Computed values

PBEsol gives a neutral Se vacancy defect in Sr3SeTe2 (space group P-3m1) (24-atom cell) a calculated max. energy gap near EF of 1.171 eV and a calculated energy gap between occupied and unoccupied states of 0.077 eV.
r2SCANh predicts that Ti replacing W in scheelite-type barium tungsten oxide (1 in 8) has a calculated max. energy gap near EF of 4.224 eV, a calculated energy gap between occupied and unoccupied states of 0.000 eV, a total spin magnetic moment of the cell of 2 μB and a largest local magnetic moment (spin contribution) of 0.469 μB.
r²SCAN predicts that Te replacing Se (site 2 of 4) in MgCd5Se6 (space group R3) (1 in 12) has a calculated max. energy gap near EF of 1.317 eV and a calculated energy gap between occupied and unoccupied states of 1.317 eV.
HSE06 gives Bi replacing Te (next to 1 Cd and 3 Zn) in Cd3Zn4S3Te4 (space group R3m) (1 in 12) (remark: doubtful: the run may have ended in a false, metastable or unconverged electronic or spin state) a calculated max. energy gap near EF of 0.594 eV, a calculated energy gap between occupied and unoccupied states of 0.000 eV, a total spin magnetic moment of the cell of 0.006 μB and a largest local magnetic moment (spin contribution) of 0.015 μB.
In experiments on AgAlS2 (I-42d), the band gap is 3.13 eV (single crystal, room-temperature gap). WC predicts that silver thioaluminate (space group P3m1) has a calculated max. energy gap near EF of 1.649 eV and a calculated energy gap between occupied and unoccupied states of 1.649 eV.
In the lab, Mg2PN3 (Cmc21) shows an optical gap of 5.0 eV (at an unstated temperature, by diffuse reflectance spectroscopy). r2SCAN+rVV10 gives wurtzite-derived Mg2PN3 a calculated max. energy gap near EF of 4.287 eV and a calculated energy gap between occupied and unoccupied states of 4.287 eV.
r2SCAN+D4 predicts that InGa3PAs3 (space group Pmm2) has a calculated max. energy gap near EF of 0.996 eV and a calculated energy gap between occupied and unoccupied states of 0.996 eV.
When undoped CdGa2O4 (Fd-3m) is measured, the band gap is 3.5 eV (powder, diffuse reflectance). r2SCAN+D3(BJ) gives Cl substituting for O (site 1 of 3) in CdGa2O4 (space group Ama2) (1 in 24) a calculated max. energy gap near EF of 1.712 eV and a calculated energy gap between occupied and unoccupied states of 0.000 eV.
PBE0 gives S substituting for Te in Hg2SeTe (space group I-42d) (1 in 8) a calculated max. energy gap near EF of 0.989 eV and a calculated energy gap between occupied and unoccupied states of 0.989 eV.
PBEsol predicts that CsTiTe2 (space group C2/c) has a calculated max. energy gap near EF of 0.254 eV and a calculated energy gap between occupied and unoccupied states of 0.254 eV.
HSE06 predicts that Cs4Tl2Rh2BrCl11 (space group P4mm) (far pair) has a calculated max. energy gap near EF of 2.554 eV, a calculated energy gap between occupied and unoccupied states of 2.554 eV and a pair interaction energy (negative = attractive) of 0.031 eV.
HSE06 predicts that KInCl3 (space group R-3) has a calculated max. energy gap near EF of 3.317 eV and a calculated energy gap between occupied and unoccupied states of 3.317 eV.
Experimentally, undoped MgGeP2 (sphalerite, F-43m) has a band gap of 2.0 eV. TPSS predicts that Rh replacing Mg in magnesium germanium diphosphide (space group I-42d) (12.5% Rh) has a calculated max. energy gap near EF of 0.415 eV and a calculated energy gap between occupied and unoccupied states of 0.000 eV.
HISS predicts that a neutral Na vacancy defect (4-fold site) in disodium calcium diphosphate (space group P-1) (48-atom cell) has a calculated max. energy gap near EF of 7.345 eV, a calculated energy gap between occupied and unoccupied states of 0.023 eV, a total spin magnetic moment of the cell of 1 μB and a largest local magnetic moment (spin contribution) of 0.233 μB.
HSE06 predicts that La replacing Y in BaYSe2F (space group P4/mmm) (1 in 8) has a calculated max. energy gap near EF of 2.346 eV and a calculated energy gap between occupied and unoccupied states of 2.346 eV.
DD-r2SCANH gives S replacing O in scandium oxide fluoride (space group P41212) (1 in 16) a calculated max. energy gap near EF of 6.112 eV and a calculated energy gap between occupied and unoccupied states of 6.112 eV.
r²SCAN predicts that a neutral Se vacancy in a sheet of Hf2SnSe6 (36-atom cell) has a calculated max. energy gap near EF of 0.695 eV and a calculated energy gap between occupied and unoccupied states of 0.695 eV.
r²SCAN predicts that Sr replacing Ba in BaCaZnSe3 (space group Cmcm) (1 in 6) has a calculated max. energy gap near EF of 2.330 eV and a calculated energy gap between occupied and unoccupied states of 2.330 eV.
When undoped CdO (Fm-3m) is measured, the optical gap is 2.5 eV (direct). HSE06 predicts that a neutral Cd interstitial in cadmium monoxide (space group P63mc) (32-atom cell) has a calculated max. energy gap near EF of 0.461 eV and a calculated energy gap between occupied and unoccupied states of 0.000 eV.
Measurements on undoped CrSi2 (P6222) find a band gap of 0.36 eV (single crystal, indirect, optical). PBE0 gives a neutral Cr vacancy defect in C40 chromium disilicide (27-atom cell) a calculated max. energy gap near EF of 0.336 eV and a calculated energy gap between occupied and unoccupied states of 0.336 eV.
r²SCAN gives Bi replacing Te (site 2 of 3) in ordered CdSe0.25Te0.75 (space group Pc) (1 in 12) (remark: doubtful) a calculated max. energy gap near EF of 0.271 eV.
PBEsol predicts that Y5ErO9 (space group P31m) (middle pair) (remark: doubtful) has a calculated max. energy gap near EF of 2.462 eV and a calculated energy gap between occupied and unoccupied states of 0.000 eV.
Measurements on undoped Hg2GeSe4 (I-4) find a band gap of 1.17 eV (powder, UV-vis diffuse reflectance). r²SCAN gives a neutral Ge vacancy in Hg2GeSe4 (space group I-4) (35-atom cell) a calculated max. energy gap near EF of 0.797 eV and a calculated energy gap between occupied and unoccupied states of 0.797 eV.
r2SCAN+rVV10 gives Bi replacing Y in β-YPS (space group C2/m) (1 in 6) a calculated max. energy gap near EF of 4.462 eV and a calculated energy gap between occupied and unoccupied states of 4.462 eV.
HSE06 predicts that Pd replacing Rh in RhTeBr (space group P3m1) (1 in 9) has a calculated max. energy gap near EF of 0.726 eV and a calculated energy gap between occupied and unoccupied states of 0.000 eV.
HSE06 predicts that In substituting for Zn (site 2 of 4) in Hg3Zn4Te7 (space group P1) (1 in 8) has a calculated max. energy gap near EF of 0.724 eV and a calculated energy gap between occupied and unoccupied states of 0.000 eV.
vdW-DF3-opt2 gives a neutral Te antisite on the Se site in a sheet of Te2As2Se (60-atom cell) a calculated max. energy gap near EF of 0.734 eV and a calculated energy gap between occupied and unoccupied states of 0.734 eV.
HSE06 predicts that a neutral Mg interstitial in MgGe2I6 (space group P-1) (36-atom cell) has a calculated max. energy gap near EF of 2.100 eV and a calculated energy gap between occupied and unoccupied states of 2.100 eV.
r2SCAN+D3(BJ) predicts that YSc4In3N8 (space group C2/m) has a calculated max. energy gap near EF of 1.451 eV and a calculated energy gap between occupied and unoccupied states of 1.451 eV.
GW (G0W0 from PBEsol) gives a neutral Zn interstitial in HgZn5Se6 (space group R3) (24-atom cell) a calculated max. energy gap near EF of 1.095 eV and a calculated energy gap between occupied and unoccupied states of 1.095 eV.
AK13 gives a neutral Au interstitial in KAuCdSe2 (space group P-1) (30-atom cell) a calculated max. energy gap near EF of 1.918 eV and a calculated energy gap between occupied and unoccupied states of 0.000 eV.
HSE06 gives Cd2Ge2P3As (space group C2) a calculated max. energy gap near EF of 1.394 eV and a calculated energy gap between occupied and unoccupied states of 1.394 eV.